Task: estimate the EAM (force field) result for Pd (palladium).
Answer: atomic volume 14.7 Å^3/atom
Experiment gives it a volume of 14.75 Å³/atom (diffraction).

Q: What does DFT (r2SCAN) give for Sr2Ti2P2OF2 (I4/mmm)?
A: The atomic volume is 17.1 Å^3/atom.

Q: What does DFT (PBEsol) give for C₂Si₃ (Imm2)?
A: The atomic volume is 11.8 Å^3/atom.

Task: estimate the DFT (PBEsol) result for ordered Cd₀.₂Zn₀.₈S₀.₂Te₀.₈ (Imm2).
Answer: atomic volume 28.0 Å^3/atom

Q: What does r²SCAN+rVV10 give for ordered Hf₀.₄Ti₀.₆O₂ (R3̄m) (at 10 GPa)?
A: The atomic volume is 9.4 Å^3/atom.

Task: estimate the MACE-MPA-0 (machine-learned potential) result for ordered Cu₄Zn₀.₅Cd₀.₅O₅ (R3̄m).
Answer: atomic volume 10.0 Å^3/atom

Q: What does PET-MAD-S 1.6 (machine-learned potential) give for MoN₃W₂ (R3) (+0.8% biaxial strain in the (0001) plane)?
A: The atomic volume is 11.9 Å^3/atom.

Task: estimate the DFT (PBEsol) result for orthorhombic tridymite (SiO2) (C2221).
Answer: atomic volume 15.4 Å^3/atom
In the lab, it shows a volume of 15.08 Å³/atom (diffraction).

Q: What does DFT (PBEsol) give for AsBrCd₂ (P3m1)?
A: The atomic volume is 30.7 Å^3/atom.

Q: What does DFT (r2SCAN) give for Ge₃Si₂Sn (Cc) (-1.5% biaxial strain in the (001) plane)?
A: The atomic volume is 22.9 Å^3/atom.

Q: What does PBE+U+SOC give for LiCuClBr (P3m1)?
A: The atomic volume is 22.6 Å^3/atom.

Task: estimate the DFT (LDA) result for Al₅InN₆ (R32).
Answer: atomic volume 10.4 Å^3/atom